Calculated properties

With r2SCAN+D4, we obtain for Au₃Cu (I4/mmm, #139) (-1.2% biaxial strain in the (100) plane) a calculated band gap of 0.0 eV. In the lab, unstrained Au3Cu (ordered L1_2, Pm-3m) shows a band gap of 0 eV (metallic, no gap).
With PBEsol, we obtain for HfZn₃ (Pm3̄m, #221) a lowest optical phonon at the zone centre (negative if imaginary) of 111.2 cm⁻¹.
Calculations on Au₅Al (Cmmm, #65) with HSE06 (remark: without LO-TO splitting) yield a top optical phonon of 183 cm⁻¹.
Calculations on Si₃CN₄ (Pm, #6) with r2SCAN yield a density of 2.979 g/cm³, a mean distance to the nearest neighbour of 1.634 Å, a lattice constant a of 4.559 Å, a lattice constant b of 2.778 Å, a lattice constant c of 6.703 Å and a β of the conventional cell of 91.14 °.
Calculations on HfZr₂GeO₈ (P4̄2m, #111) with HSE06 (remark: doubtful: it includes the strain energy of another functional's geometry) yield an energy of formation of -3.2 eV per atom.
With PET-MAD-S 1.6+D3(BJ) (machine-learned potential), we obtain for CdZnGeSe4 (I-4) (remark: without LO-TO splitting) a top optical phonon of 276 cm⁻¹.
With PBEsol, we obtain for K₂ThCu₂S₄ (C2/m, #12) (at 3 GPa) a lowest optical phonon at the zone centre (negative if imaginary) of 79.78 cm⁻¹.
Calculations on HfZr4Cu (P4/mmm) with SOGGA yield a volume of 20 Å³ per atom.
With r2SCAN, we obtain for LaMoN₃ (Pmc2₁, #26) (+1.6% uniaxial strain along [010]) a calculated band gap of 1.2 eV.
With PBEsol, we obtain for Al₃Y₂GaN₆ (P6̄m2, #187) a lowest optical phonon at the zone centre (negative if imaginary) of -274.7 cm⁻¹, a mean electronic relative permittivity of 6.354 and a long-wavelength refractive index (mean over directions) of 2.521.
With r2SCAN+SOC, we obtain for Ti₃O (R3̄c, #167) (on the lattice of Zr3O) a density of states within about 0.2 eV of the Fermi level of 0.765 states/eV per atom.
Calculations on Ba2ScHfO6 (Fm-3m) with OFR2 yield an energy of formation of -3.2 eV per atom.
Calculations on La₃YO (Pm3̄m, #221) (at 2 GPa) with LDA yield a density of states within about 0.2 eV of the Fermi level of 0.748 states/eV per atom.
With r2SCAN, we obtain for Cs₂LiBiCl₆ (Fm3̄m, #225) a volume of 30 Å³ per atom.
Calculations on SnSi₄C₃Ge₂ (Cm, #8) with HLE17 yield a density of states within about 0.2 eV of the Fermi level of 0.052 states/eV per atom.
With PBEsol, we obtain for Au2CdSiSe4 (I-42m) an energy of formation of -0.2 eV per atom.
Calculations on Ca₂ZrFeO₆ (Fm3̄m, #225) (on the lattice of Ba2ZrFeO6) with MS-B86bl yield a net moment of 0.2 μB per atom.
Calculations on Mg8Ir2MnCu (P422) with LDA+SOC (remark: not the ground state) yield a density of states within about 0.4 eV of the Fermi level of 0.576 states/eV per atom, a largest spin moment on one atom of 3.435 μB and a largest orbital moment on one atom, in size of 0.053 μB.
Calculations on BaScIn₂ (P4/mmm, #123) with PBEsol (remark: without LO-TO splitting) yield a top optical phonon of 165 cm⁻¹.
Calculations on LaAuSe₂ (Pnnm, #58) with WC yield a lowest optical phonon at the zone centre (negative if imaginary) of 11.73 cm⁻¹.
With WC, we obtain for CoMn (Pm3̄m, #221) a density of states within about 0.2 eV of the Fermi level of 0.885 states/eV per atom, a mean Fermi velocity of 3.237 10⁵ m/s, a spin polarisation near the Fermi level of 82.23 % and a largest spin moment on one atom of 2.744 μB.
Calculations on Ti6IrSb (Pm-3) with HISS yield a bulk modulus of 167 GPa.
With WC, we obtain for HfTaB₄ (Pmmm, #47) an energy of formation of -0.9 eV per atom.
With PBEsol, we obtain for NaAlSbH (P6₃mc, #186) a static permittivity of 13.
Calculations on BaMgBO₃F (P6̄, #174) with r2SCAN yield a density of 4.214 g/cm³, a mean distance to the nearest neighbour of 1.758 Å, a lattice constant a of 5.160 Å, a lattice constant c of 4.092 Å and a mean distance from the Mg site to its 5 nearest neighbours of 2.006 Å.
Calculations on Sc₂PtAg (P4/mmm, #123) with PET-OMat-S (machine-learned potential) yield a shear modulus (Hill average) of 35.20 GPa, a Young's modulus (Hill average) of 94.27 GPa, an elastic constant C11 of 134.8 GPa, an elastic constant C12 of 83.52 GPa, an elastic constant C13 of 78.64 GPa and an elastic constant C33 of 128.0 GPa.
Calculations on LuSbI6 (C2) with optB88-vdW yield a hole mass (harmonic mean over directions) of 0.953 m_e, a shear modulus (Hill average) of 6.44 GPa, a Young's modulus (Hill average) of 16.37 GPa and a Poisson's ratio (Hill average) of 0.271.
Calculations on BaCu4As2 (Cmmm) (at 15 GPa) with HSE06 yield a calculated band gap of 0.0 eV.
Calculations on LiNbOsGe (F4̄3m, #216) with SCAN yield a mean electron mass of 0.33 electron masses.
Calculations on Cs₂Na₃LiAsP (Pm, #6) with r2SCANh yield a calculated band gap of 1.2 eV.
With HLE17, we obtain for TiAs2O6F2 (P-3m1) (remark: doubtful) a hole mass (harmonic mean over directions) of 2.493 m_e.
Calculations on beta-BeO (at 5 GPa) with PET-OMat-S (machine-learned potential) yield a volume of 7 Å³ per atom. As measured, BeO (P42/mnm) at ambient pressure has a volume of 6.97 Å³/atom (diffraction).